Computed values

HISS run on B4Mn (space group #71) finished: mean atomic volume = 7.1 Å³/atom; vs experimental value: B4Mn (C2/m): volume 7.33 Å³/atom (diffraction)
HSE06+BSE run on Cd3MgS3Se (space group #38) finished: 50th-percentile optical transition energy = 5.383 eV
PBEsol run on BeCd3S4 (space group #121), uniaxial [110] strain of -1% finished: hole conductivity effective mass (directional harmonic mean) = 0.380 mₑ, strain energy per atom = 0.513 meV/atom, uniaxial stress (tension positive) = -0.710 GPa
TM run on CoFe3Pt2 (space group #10) finished: magnetic moment per atom = 1.83 Bohr magnetons per atom
HSE06 run on CrMg2N4Ta (space group #10), uniaxial [100] strain of +0.75% finished: magnetic moment per atom = 0.00 Bohr magnetons per atom
LDA run on AsHRb2Sn (space group #11) finished: mean atomic volume = 29.4 Å³/atom
PET-OMat-S (machine-learned potential) run on Ta5MoSi4 (space group P4/m) finished: mean atomic volume = 15.6 Å³/atom
MACE-MPA-0 (machine-learned potential) run on Hf2RuSn2Zr4 (space group #38) (remark: doubtful: it relaxed to a cell whose proportions differ from the given one's by over 8%) finished: ΔHf = -0.44 eV/atom